First-principles data

Task: estimate the HSE06 result for calcium-ferrite-type CaGa2O4 in No. 62.
Answer: theoretical least direct gap 5.13 eV

Q: What does HSE06 give for Bi4 O7 in No. 2?
A: The theoretical least direct gap is 2.32 eV.
In the lab, it shows a band gap of 1.82 eV (powder, UV-vis diffuse reflectance).

Task: estimate the HSE06 result for PbTiTeO6 in P-31c.
Answer: theoretical least direct gap 2.65 eV

Task: estimate the HSE06 result for zinc-blende ZnPo.
Answer: theoretical least direct gap 0.54 eV and theoretical band gap with spin-orbit coupling 0.00 eV

Task: estimate the r²SCAN result for Zn2SiO4-I.
Answer: theoretical least direct gap 3.49 eV
When it is measured, the band gap is 5.4 eV (willemite).

Task: estimate the HSE06 result for Nd2 S3 in No. 62 (remark: 4f levels left out).
Answer: theoretical least direct gap 1.50 eV
Experimentally, Nd2 S3 (γ, Th3P4-defect structure, I-43d) has a band gap of 2.5 eV.

Q: What does r²SCAN+U give for Ni3 O9 Sr4 in No. 150?
A: The theoretical least direct gap is 1.69 eV.

Q: What does HSE06 give for Sr2InTaO6 in P21/c?
A: The theoretical least direct gap is 6.01 eV.
In the lab, it shows a band gap of 3.84 eV (powder, diffuse reflectance).

Q: What does HSE06 give for Sn4TeS3 in Pm?
A: The theoretical least direct gap is 1.11 eV and the theoretical band gap with spin-orbit coupling is 0.70 eV.

Task: estimate the HSE06+D3 result for Bi1 Na1 Te2 in No. 166.
Answer: theoretical least direct gap 1.84 eV, theoretical band gap with spin-orbit coupling 0.76 eV, density 6.71 g/cm³ and energy above competing phases -51 meV/atom

Q: What does HSE06 give for Ag2 Ca3 Cl8 in No. 166?
A: The theoretical least direct gap is 4.82 eV.

Q: What does HSE06 give for B2 C6 Ca1 in No. 42?
A: The theoretical least direct gap is 1.02 eV.

Q: What does HSE06 give for LiBaSb in P4/nmm?
A: The theoretical least direct gap is 0.78 eV and the theoretical band gap with spin-orbit coupling is 0.51 eV.

Q: What does HSE06 give for Ag2CdGeTeSe3 in Cm?
A: The theoretical least direct gap is 0.70 eV and the theoretical band gap with spin-orbit coupling is 0.62 eV.

Q: What does r²SCAN give for Ge1 O4 Zn2 in No. 62?
A: The theoretical least direct gap is 2.70 eV and the theoretical band gap with spin-orbit coupling is 2.70 eV.
Experiment gives Ge1 O4 Zn2 (R-3) a band gap of 4.68 eV. Experiment gives Ge1 O4 Zn2 (willemite, R-3) a band gap of 4.6 eV.

Task: estimate the HSE06 result for Cd1 Mg2 S3 in No. 36.
Answer: theoretical least direct gap 3.69 eV, theoretical band gap with spin-orbit coupling 3.67 eV, density 3.02 g/cm³ and energy above competing phases 8 meV/atom

Task: estimate the HSE06 result for 4H-ZnS.
Answer: theoretical least direct gap 3.32 eV, density 4.05 g/cm³ and energy above competing phases -603 meV/atom
Measurements on it find a band gap of 3.85 eV (4H). Measurements on ZnS (wurtzite, P63mc) find a density of 4088 kg/m³ (298 K).

Task: estimate the HSE06 result for Ge1 K4 Se4 in No. 218.
Answer: theoretical least direct gap 3.23 eV and theoretical band gap with spin-orbit coupling 3.18 eV
In the lab, Ge1 K4 Se4 (cubic) shows a band gap of 2.46 eV.

Task: estimate the r²SCAN+U result for magnesite (MgCO3) in R-3c.
Answer: theoretical least direct gap 6.42 eV

Task: estimate the r²SCANh result for Na2AuSb in Cmcm.
Answer: theoretical least direct gap 0.94 eV, theoretical band gap with spin-orbit coupling 0.74 eV, density 5.90 g/cm³ and energy above competing phases -56 meV/atom

Task: estimate the PBE0 result for low-temperature Li3AsO4.
Answer: theoretical least direct gap 7.43 eV, density 3.19 g/cm³ and energy above competing phases -143 meV/atom
Measurements on Li3AsO4 (Pmn21) find a density of 3.07 g/cm³ (orthorhombic, 288 K).

Task: estimate the HSE06+D3 result for BiAlS3 in Ama2.
Answer: theoretical least direct gap 2.77 eV, theoretical band gap with spin-orbit coupling 2.03 eV, density 4.53 g/cm³ and energy above competing phases 90 meV/atom

Q: What does HSE06 give for CdV2O6 in C2/m?
A: The theoretical least direct gap is 4.29 eV, the density is 3.97 g/cm³ and the energy above competing phases is -17 meV/atom.
When it is measured, the density is 4280 kg/m³.

Task: estimate the HSE06 result for B-type Lu2O3.
Answer: theoretical least direct gap 5.74 eV and theoretical band gap with spin-orbit coupling 5.69 eV
Measurements on Lu2O3 (Ia-3) find a band gap of 5.5 eV (optical edge) and a band gap of 5.5 eV.

Task: estimate the HSE06 result for Cs1 Sb1 Sn1 Te3 in No. 11.
Answer: theoretical least direct gap 1.15 eV and theoretical band gap with spin-orbit coupling 0.90 eV

Task: estimate the HSE06 result for mullite-type Bi2Ga4O9.
Answer: theoretical least direct gap 4.28 eV and theoretical band gap with spin-orbit coupling 4.08 eV
In experiments on it, the band gap is 2.75 eV (powder).

Q: What does HSE06 give for Sr2Ga2O5 in Pbca?
A: The theoretical least direct gap is 4.83 eV, the theoretical band gap with spin-orbit coupling is 4.83 eV, the density is 5.05 g/cm³ and the energy above competing phases is 8 meV/atom.

Q: What does HSE06 give for As1 K1 in No. 19?
A: The theoretical least direct gap is 1.37 eV.

Q: What does HSE06 give for Al5 Sb3 Te3 in No. 8?
A: The theoretical least direct gap is 1.79 eV and the theoretical band gap with spin-orbit coupling is 1.58 eV.

Task: estimate the HSE06 result for ZrSi2O6 in C2/c.
Answer: theoretical least direct gap 6.90 eV

Q: What does HSE06 give for As4 K2 Zn5 in No. 63?
A: The theoretical least direct gap is 1.40 eV.

Task: estimate the HSE06 result for AlGeP in P3m1.
Answer: theoretical least direct gap 1.81 eV